DFT results

formula; symmetry; case; theory; remark; result; measured
KPb2O6I; Fm-3m; -; HSE06@PBE; -; calculated band-gap energy 3.74 eV; -
t-hafnium dioxide; -; -; LDA; -; calculated band-gap energy 4.48 eV; HfO2 (phase not stated): band gap = 5.6 eV (approximate, gate dielectric)
AgBr2Na; R-3m; -; PBEsol; -; calculated band-gap energy 1.99 eV; -
Ni2W; I4/mmm; -; PBE; -; lowest optical-branch frequency at the BZ center (negative for an imaginary mode) 135.4 cm⁻¹; -
SiO2; Fd-3m; +2.4% uniaxial strain along [111], other dimensions held; non-SCC DFTB (tight binding); without LO-TO splitting; highest Γ-point phonon frequency 1238 cm⁻¹; unstrained SiO2 (P42/mnm): highest zone-centre phonon = 966.2 cm⁻¹ (Raman)
Al4B3P7; Cm; -0.5% (001) biaxial strain; PBE+D3; -; direction-averaged hole mass mh (harmonic mean) 0.357 m₀; -
IKO4; F-43m; -; PBE0; -; calculated band-gap energy 4.51 eV; -
Cd4Cr2O7; P6_3/mmc; -; PBE+U; -; largest atomic spin magnetic moment 3.110 Bohr magnetons; -
AlCdInO4; R3m; +1.6% (11-20) biaxial strain; PBEsol; -; conduction-band effective mass 0.21 m₀; -
Pb2ZrTiO6; Pmm2; -; r2SCAN; without LO-TO splitting; highest Γ-point phonon frequency 729 cm⁻¹; -
rock-salt GeSe; Fm-3m; -; MACE-MPA-0 (machine-learned potential); -; atomic volume 22.7 A^3/atom; GeSe (Pnma): volume = 22.57 Å³/atom (diffraction)
NaO6ScSe2; Pnma; +6.75% [010]/[100] shear strain; r2SCAN; doubtful: the cells may differ in a second way, such as a distortion that only some of them made, so their differences needn't come from the stated change; conduction-band effective mass 2.14 m₀; -
Fe4Mn; I4/mmm; -2% (001) biaxial strain; PBE; doubtful; (001) out-of-plane strain -4.196 %; -
4H-Ge; P63/mmc; -; revPBE; -; atomic volume 24.4 A^3/atom; Ge (Fd-3m): volume = 22.63 Å³/atom (298 K, diffraction)
MoS3SeW; -; atomically thin sheet, in-plane uniaxial ε = -0.8%, ⊥ shortest lattice translation; r2SCAN; -; "lattice parameter along the a axis 3.225 Å; unit cell dimension b 5.523 Å; average nearest-neighbour interatomic distance 2.419 Å; thickness d from the bottommost to the topmost atom 3.270 Å; shortest center-to-vertex distance in the Mo coordination polyhedron 2.406 Å; maximum distance from Mo to its first-shell neighbors 2.528 Å"; -
C3GeSn4; P3m1; -; rev-vdW-DF2; -; atomic volume 19.0 A^3/atom; -